First-principles data

According to PBE, Se2 Sn1 Zn1 (space group R-3m, #166) has a formation energy of -0.39 eV per atom.
According to r2SCAN, As1 Ru1 (space group Pnma, #62) (-2% [001] uniaxial strain) has a density of states N(E) averaged over approximately E_F ± 0.2 eV of 0.773 states/eV per atom, an E(ε) − E(0) of 2.874 meV/atom and a uniaxial stress (tension positive) of -2.586 GPa.
At the PET-MAD-S 1.6 (machine-learned potential) level, Al1 As2 Ga1 (space group P3m1, #156) (lattice parameters set to GaAlP2 values) shows a c44 of 31.23 GPa, a Poisson's ratio (Voigt–Reuss–Hill average) of 0.338, a polycrystalline P-wave velocity of 5.776 km/s, a transverse sound velocity v_t of the polycrystalline aggregate of 2.859 km/s and an elastic Debye temperature θ_D of 349.4 K.
At the CHGNet 0.3.0 (machine-learned potential) level, rutile HfO2 shows a volume per atom of 12.7 Å³ per atom. When HfO2 (P21/c) is measured, the volume is 11.53 Å³/atom (diffraction).
According to PBE, B2 Co5 Mg2 Ni1 (space group P4/mbm, #127) has a unit-cell parameter a of 8.779 Å and a lattice parameter c of 2.761 Å.
At the PET-OMAD-S (machine-learned potential) level, As2 Ga4 P1 Sb1 (space group P-42m, #111) ((001) biaxial strain, ε = +3%) shows an E(ε) − E(0) of 11.70 meV/atom and an average in-plane normal stress (+ tensile, − compressive) of 2.555 GPa.
At the PBEsol level, Al1 Ga1 In2 O6 (space group Cm, #8) (+3.38% shear deformation between [100] and [010]) shows a calculated bandgap energy of 2.00 eV.
At the r2SCAN level, Cr3Ir (space group Pm-3n) (+0.8% uniaxial strain along [110]) shows a theoretical density of 11.81 g cm⁻³, an average nearest-neighbor distance of 2.368 Å, a shortest bond length from Cr to its first coordination sphere of 2.298 Å, a maximum first-shell Cr–neighbour separation r_max of 2.841 Å and a mean lateral strain ε_lat of -0.277 %.